1. tetragonal Sr<sub>3</sub>Ga<sub>2</sub>O<sub>6</sub> (space group I4/mmm): r2SCAN volume 13.6 Å³ per atom
2. hexagonal CuSnBi (space group P6<sub>3</sub>mc), at 4 GPa: r2SCAN volume 23.2 Å³ per atom
3. tetragonal Si<sub>3</sub>CGe<sub>2</sub> (space group I-4m2): r2SCAN volume 17.1 Å³ per atom
4. tetragonal MnAgZnIn (space group P4mm), -0.75% uniaxial strain along [110]: PBEsol (remark: doubtful: it relaxed to a cell whose proportions differ from the given one's by over 8%) volume 15.9 Å³ per atom
5. trigonal Cd<sub>5</sub>PbS<sub>4</sub>Se<sub>2</sub> (space group P3m1): PBEsol volume 27.3 Å³ per atom
6. PtRh4Ti5 (space group P4/mmm): optB88-vdW volume 15.1 Å³ per atom
7. TaNi3 (space group Pmmn): MACE-MPA-0 (machine-learned potential) volume 12.4 Å³ per atom [experimental value: volume 12.22 Å³/atom (diffraction)]
8. orthorhombic RhPt<sub>3</sub> (space group Pmmm): r2SCAN volume 14.9 Å³ per atom